Computed values

Cd2SnZnO4 (Pmm2), -1% uniaxial strain along [001]; PBE+D3(BJ); computed band gap: 0.90 eV
zinc-blende gallium arsenide, biaxially strained by +2% in the (110) plane, cell otherwise fixed; HSE06@PBE; computed band gap: 0.81 eV [experiment: unstrained GaAs (sphalerite, F-43m): band gap = 1.42 eV (298 K)]
BaZrO2Cl2 (P4mm), pressure: 16 GPa; revPBE; computed band gap: 2.37 eV
beta-Si3N4 (P63/m); PBE0; computed band gap: 6.43 eV [experiment: Si3N4 (amorphous): band gap = 5.0 eV (298 K)]
HfMoN2 (P4/mmm); HSE06; computed band gap: 0.00 eV
In8P3As5 (Pm); rSCAN; computed band gap: 0.34 eV
Janus SnSSe; LDA; computed band gap: 0.59 eV [experiment: SnSSe (alloy, P-3m1): band gap = 1.59 eV (nanostructure, diffuse reflectance)]
Mg8S4Se3Te (P3m1), +1.5% (0001) biaxial strain; HSE06@PBE; computed band gap: 2.10 eV